Calculated properties

## NaV₂O₅ (#59)
DFT-PBE results
remark: in its own antiferromagnetic order
net magnetic moment μ: 0.00 μB per atom

## rhodochrosite (manganese(II) carbonate)
LDA, Reuss's bound, as under hydrostatic pressure results
bulk elastic modulus: 114 GPa
lab value: bulk modulus = 107 GPa (calcite structure, powder, 300 K, high-pressure energy-dispersive XRD)

## catangasite (#150)
B3LYP results
calculated electronic band gap: 6.03 eV

## CaC2-type cerium dicarbide
PBE+D3 results
lattice parameter a: 3.730 Å
unit-cell parameter c: 6.271 Å
lab value: a = 3.88, c = 6.49 Å (C11)

## Na₂Ti₂Sb₂O (#139)
optB86b-vdW results
ΔE_f: -1.15 eV atom⁻¹

## RbBiGeS₄ (#14)
MS2 results
lattice parameter a: 6.604 Å
lattice parameter b: 6.846 Å
unit-cell parameter c: 17.967 Å
∠(a, c): 107.67 °

## marcasite-type chromium diantimonide
r2SCAN+D4 results
ΔE_f: -0.11 eV atom⁻¹

## Sr2SnS3F2 (Pnma)
DFT-PBE results
calculated E_g (direct): 2.05 eV

## Lu5Si3 (P63/mcm)
optB88-vdW results
ΔE_f: -0.69 eV atom⁻¹

## CuSO4·5H2O (P-1)
PBE0 results
calculated electronic band gap: 5.18 eV

## Rh₂Si (#62)
r2SCAN+D4 results
spin magnetic moment of Rh: 0.00 μB

## LaOs2 (P63/mmc)
DFT (LDA) results
net magnetic moment μ: 0.00 μB per atom

## foordite tin niobate
DFT-PBE results
ΔE_f: -2.37 eV atom⁻¹

## In(OH)3 (R-3)
AM05 results
lattice parameter a: 11.261 Å
unit-cell parameter c: 6.836 Å

## erbium(III) chloride (#12)
vdW-DF3-opt2 results
lattice parameter a: 6.734 Å
lattice parameter b: 11.618 Å
unit-cell parameter c: 6.293 Å
∠(a, c): 110.90 °

## Heusler Co₂TiSn
vdW-DF3-opt2 results
lattice parameter a: 6.040 Å
lab value: a = 6.07 Å (L2_1)